Yb2CdS4 thiospinel, structure relaxed at the r²SCAN level | DFT-HSE06 | calculated band-gap energy: 2.12 eV [observed: band gap = 2.5 eV (spinel)]
Ag2MoO4 (space group Fd-3m) | PBEsol, harmonic, on the crystal relaxed again in that (remark: without LO-TO splitting) | maximum zone-center phonon frequency (no LO-TO splitting): 838 cm⁻¹ [observed: highest zone-centre phonon = 872 cm⁻¹ (powder, 295 K, micro-Raman)]
ferroelectric Sn2P2S6 | PBE0 (remark: it relaxed far from the starting structure) | calculated lowest direct bandgap: 3.66 eV
orthorhombic PdS2 | LAK | enthalpy of formation: -0.35 eV per atom [observed: formation enthalpy = -18.7 kcal/mol (298 K)]
α-BeCl2 (space group Ibam) | MS2 | enthalpy of formation: -1.55 eV per atom [observed: formation enthalpy = -494 kJ/mol (SiS2 type)]
B6P (space group R-3m) | r2SCANh | calculated band-gap energy: 3.21 eV [observed: band gap = 3.3 eV (boron carbide type, 300 K, indirect, E perpendicular to c, optical absorption)]
CsBi4Te6 (space group C2/m) | BLYP (remark: it relaxed far from the starting structure) | mean atomic volume: 43.4 Å^3/atom [observed: volume = 36.49 Å³/atom (293 K, diffraction)]
TiNiSb (space group F-43m) | HSE06+D3 | calculated band-gap energy: 0.00 eV
Be2(BO3)(OH) (space group Pbca), at the r2SCAN+rVV10 geometry | DFT-r2SCAN (remark: of the electrons alone, at long wavelengths) | index of refraction (n): 1.60 | birefringence δ: 0.0746 [observed: refractive index = 1.591 (hambergite, at 589 nm, single tabulated index), size of the birefringence = 0.072 (hambergite, single crystal, at 589 nm, natural mineral)]
Bi2ZnB2O7 (space group Pba2) | PBE0 | enthalpy of formation: -1.83 eV per atom
Ta2AlC MAX phase | HSE06+D3 (remark: without LO-TO splitting) | maximum zone-center phonon frequency (no LO-TO splitting): 717 cm⁻¹
wurtzite-stannite Cu2CdGeS4 (space group Pmn21), on the r2SCAN structure | DFT-HSE06 | calculated band-gap energy: 1.68 eV [observed: band gap = 2.05 eV (orthorhombic)]
3C-AlN | rev-vdW-DF2 (remark: without LO-TO splitting) | maximum zone-center phonon frequency (no LO-TO splitting): 648 cm⁻¹ [observed: AlN (F-43m): highest zone-centre phonon = 646 cm⁻¹ (film, infrared spectroscopic ellipsometry)]
SnF4 (space group I4/mmm) | DFT-r2SCAN | enthalpy of formation: -2.63 eV per atom [observed: formation enthalpy = -1188 kJ/mol (298.15 K)]
CrB-type PrNi | DFT-PBE | mean atomic volume: 22.5 Å^3/atom [observed: volume = 22.06 Å³/atom (diffraction)]
β-brass (CuZn) (space group Pm-3m) | DFT-r2SCAN | orientation-averaged shear modulus G: 40.1 GPa | polycrystalline elastic modulus E: 110 GPa | isotropic Poisson's ratio: 0.366 | c11: 147 GPa | c12: 130 GPa | c13: 130 GPa [observed: shear modulus = 36.9 GPa (298 K, Hill average of single-crystal elastic constants, ultrasonic), Poisson's ratio = 0.356 (298 K, adiabatic, Hill average of single-crystal elastic constants, ultrasonic), C11 = 129 GPa (298 K, adiabatic), C12 = 109.7 GPa (experiment); CuZn (bcc): Young's modulus = 98.067 GPa (polycrystal)]